Calculated properties

GaCaLiN2 [P21/c, No. 14] by HSE → calculated energy gap 3.50 eV
calcium hydroxychloride [P63mc, No. 186] by vdW-DF-cx → calculated energy gap 5.49 eV
CaY2ThTe6 [Pmc21] by r²SCAN+rVV10 → calculated energy gap 0.55 eV
AuCs6O2Cl [P-6m2, No. 187] by r²SCAN → calculated energy gap 1.89 eV
Cu2MgO2 [P41212] by HSE → calculated energy gap 2.28 eV
ordered CuGa0.5Al0.5S2 [Pmn21, No. 31] by HSE → calculated energy gap 2.35 eV
PdSiBr7 [P-1, No. 2] by r²SCAN+rVV10 → calculated energy gap 0.53 eV
Rb3ZnP2H [Cm] by HSE → calculated energy gap 1.66 eV
PbCsSb [C2/m, No. 12] by r²SCAN+rVV10 → calculated energy gap 0.00 eV
hexagonal potassium antimonide by HSE → calculated energy gap 0.98 eV; vs experimental value: band gap = 1.1 eV (α)
Tl2Sb2S [R3m, No. 160] by r²SCAN+rVV10 → calculated energy gap 0.00 eV
Co3FeSe8 [R-3] by r²SCAN → calculated energy gap 0.00 eV
CrMgRb2Cl6 [P4/mmm, No. 123] by r²SCAN+U+rVV10 → calculated energy gap 0.00 eV
Rb5Fe4O9 [C2] by r²SCAN+U → calculated energy gap 0.00 eV
ZrCs2Se3 [Cmcm, No. 63] by HSE → calculated energy gap 2.14 eV
WSn2MgO6 [R3m, No. 160] by HSE → calculated energy gap 2.68 eV
MnV3O5 [P21/m] by r²SCAN+U → calculated energy gap 0.46 eV
ScBiBa2O6 [Fm-3m, No. 225] by HSE → calculated energy gap 3.47 eV
PmHO [R-3m, No. 166] by HSE (remark: 4f levels left out) → calculated energy gap 3.94 eV
β-silver bismuth selenide by HSE → calculated energy gap 0.73 eV; vs experimental value: AgBiSe2 (P-3m1): band gap = 0.6 eV (at an unstated temperature)
TaTiO4 [C2/m, No. 12] by r²SCANh → calculated energy gap 0.00 eV
PdS2Br6 [C2, No. 5] by r²SCAN+rVV10 → calculated energy gap 1.54 eV
NaK2Sb [P63/mmc, No. 194] by r²SCAN → calculated energy gap 0.86 eV
Cs3Al2H5 [Cmmm] by HSE → calculated energy gap 0.87 eV
MnOs2O6 [P312] by r²SCAN+U → calculated energy gap 0.00 eV
CsAlI4 [P63mc] by r²SCAN+rVV10 → calculated energy gap 3.82 eV
AsSeS [P3121, No. 152] by HSE → calculated energy gap 2.41 eV
Fr4TlBr5 [R-3m] by HSE → calculated energy gap 3.92 eV
ThPO4Cl [P21/c, No. 14] by r²SCAN+rVV10 → calculated energy gap 4.59 eV
SnGe2N4 [I-4] by HSE → calculated energy gap 2.49 eV
LiMnSb [P4222] by r²SCAN → calculated energy gap 1.03 eV
TiK2TeS2 [Cmcm, No. 63] by HSEsol → calculated energy gap 1.37 eV